Computed values

Task: estimate the PET-MAD-S 1.6 (machine-learned potential) result for AuCu3-type Bi<sub>3</sub>La(111) (5.8 Å thick layer).
Answer: surface energy per unit area 0.44 J m⁻²

Task: estimate the GGA-PBE result for fergusonite gadolinium orthoniobate.
Answer: length of lattice vector a 7.226 Å, unit-cell edge length b 11.23 Å, c-axis lattice parameter 5.171 Å and conventional unit-cell parameter β 132.0 degrees
Measurements on GdNbO4 (C2/c) find b = 11.09 Å (diffraction, on the paper's own axes).

Q: What does MACE-MPA-0 (machine-learned potential) give for GaBAl4N6 (space group Cm)?
A: The highest Gamma-point phonon wavenumber of the calculated cell is 846.9 cm⁻¹.

Q: What does rVV10 give for AlGaInAs<sub>3</sub>(11-20) (space group P3m1) (6.2 Å thick layer) (remark: doubtful: it includes the strain energy of another functional's geometry)?
A: The surface energy per unit area is 0.71 J m⁻².

Task: estimate the HSE06 result for Ga5N2PSbAs (space group Cm).
Answer: calculated bandgap 0.00 eV

Q: What does SCC-DFTB (tight binding) give for fcc metallic silver(311) (12.5 Å thick layer)?
A: The electronic DOS in a window of about ±0.2 eV centered on the Fermi energy is 0.315 states/eV per atom.

Task: estimate the GGA-PBEsol result for the (100) surface of In2GaP3 (space group I-4m2) (6.1 Å film).
Answer: surface energy per unit area 0.78 J m⁻²

Q: What does GGA-PBE give for the Sb<sub>Te</sub> defect (next to 2 Cd, 1 Mg and 1 Zn) in HgZnCd<sub>4</sub>Mg<sub>2</sub>Te<sub>8</sub> (space group Imm2) (6.25% Sb doping)?
A: The length of lattice vector a is 9.305 Å, the unit-cell edge length b is 9.162 Å, the c-axis lattice parameter is 13.12 Å, the average distance from the impurity site to the 4 nearest atoms is 2.782 Å and the per-atom volume change ΔV/V<sub>0</sub> is -0.012 %.